At the HSEsol level, the (11-20) surface of GeSi5 (P3m1) (5.9 Å film, hydrogen-capped) shows an electron affinity of 3.17 eV.
At the HSE06@PBE level, the (010) surface of SnGeSi4 (Imm2) (12.0 Å film, hydrogen-capped) shows an electron affinity of 3.36 eV.
At the HSEsol level, a two-dimensional crystal of PtS2 (P-3m1, No. 164) (N = 2 layers) shows an electron affinity of 4.66 eV.
According to LDA, the (110) surface of ZrTiO4 (C2/m) (11.0 Å film) has an electron affinity of 4.08 eV.
At the PBE level, the beta-Sn3N4 (0001) surface (3.5 Å thick film) shows an electron affinity of 4.91 eV.
According to r²SCAN, the NbLuO4 (110) surface (I41/amd, No. 141) (10.1 Å thick film) has an electron affinity of 3.53 eV.
According to PBEsol, the Mg2STe (11-20) surface (P3m1, No. 156) (6.4 Å thick film) has an electron affinity of 3.14 eV.
According to PBE, the BaTeS2 (100) surface (P-421m, No. 113) (14.4 Å thick film) has an electron affinity of 3.99 eV.
According to revPBE, the w-BN (11-20) surface (P63mc, No. 186) (12.7 Å thick film) has an electron affinity of 2.49 eV. Measurements on BN (cubic, F-43m) find an electron affinity of -0.3 eV.
According to PBEsol+D3(BJ), the GaIn4P5 (100) surface (Imm2, No. 44) (8.2 Å thick film) has an electron affinity of 4.04 eV.
At the MS2 level, the (001) surface of ZnWO4 (P2/c) (12.3 Å film) shows an electron affinity of 4.98 eV.
At the revTPSS level, a two-dimensional crystal of ZrNCl shows an electron affinity of 4.68 eV.
According to PBE+D3(BJ), a two-dimensional crystal of Sb2Te3 (R-3m, No. 166) (1L) has an electron affinity of 4.13 eV.
According to PBE, the Cd2SSe (11-20) surface (R-3m, No. 166) (4.0 Å thick film) has an electron affinity of 4.30 eV.
At the LDA level, the (110) surface of rock-salt NaBr (Fm-3m) (12.6 Å film) shows an electron affinity of 2.73 eV. Experiment gives NaBr (Fm-3m) an electron affinity of 0.4 eV (experimental parameter quoted from the review by Poole et al.).
At the WC level, the NbYBa2O6 (110) surface (Fm-3m, No. 225) (8.9 Å thick film) shows an electron affinity of 2.73 eV.
According to r²SCAN, the Al2O3 (11-20) surface (R3m, No. 160) (4.5 Å thick film) has an electron affinity of 3.05 eV. When Al2O3 (phase not stated) is measured, the electron affinity is 1 eV.
At the PBE level, the (10-10) surface of Mg3SeTe2 (P63mc) (7.8 Å film) shows an electron affinity of 3.45 eV.
According to PBEsol, the rock salt LiI (001) surface (14.8 Å thick film) has an electron affinity of 1.74 eV. In the lab, LiI (Fm-3m) shows an electron affinity of 1.4 eV.
At the PBEsol level, the WHfN2O2 (010) surface (Pc, No. 7) (15.1 Å thick film) shows an electron affinity of 4.99 eV.
At the LDA level, the AlSc2N3 (010) surface (Immm, No. 71) (4.5 Å thick film) shows an electron affinity of 3.11 eV.
According to PBEsol, the AlGaAs2 (010) surface (Cm, No. 8) (4.0 Å thick film) has an electron affinity of 3.78 eV.
According to PBE, the (11-20) surface of CdInAlO4 (R3m) (5.0 Å film) has an electron affinity of 4.68 eV.
At the PBE+D3(BJ) level, the (110) surface of 3C-SiC (F-43m) (9.2 Å film, hydrogen-capped) shows an electron affinity of 3.10 eV.
According to PBE, a two-dimensional crystal of SnGeSe2 (remark: doubtful) has an electron affinity of 3.72 eV.
According to PBE, a neutral missing tellurium atom (v_Te) (next to 3 Sb and 3 Sn) in a sheet of BiSnSbTe4 (28-atom supercell) has an electron affinity of 4.22 eV.
According to r²SCAN, a (110) surface slab of HgSe (ca. 9 Å thick, outermost selenium exchanged for tellurium) has an electron affinity of 4.25 eV.
According to PBE+D3(BJ), a two-dimensional crystal of W2S3Se (Pmn21, No. 31) (1L) (remark: doubtful) has an electron affinity of 3.48 eV.
At the r2SCAN+D3(BJ) level, a two-dimensional crystal of CdCaBr4 (C2/m, No. 12) (N = 2 layers) shows an electron affinity of 3.88 eV.
At the PBE level, the Ga2PBi (11-20) surface (R3m, No. 160) (4.2 Å thick film) shows an electron affinity of 3.64 eV.
At the HSE06@PBE level, the α-GeTe (11-20) surface (4.2 Å thick film) shows an electron affinity of 3.74 eV. Measurements on GeTe (R3m) find an electron affinity of 4.2 eV (2e+20 carriers per cm³, from Al-Al2O3-GeTe junction, tunnelling).
According to HSE06@PBE, the zinc blende GaP (110) surface (7.7 Å thick film) has an electron affinity of 3.93 eV. Experiment gives the (110) surface of GaP (F-43m) an electron affinity of 3.74 eV ((110) face, photoemission ionisation energy less the band gap).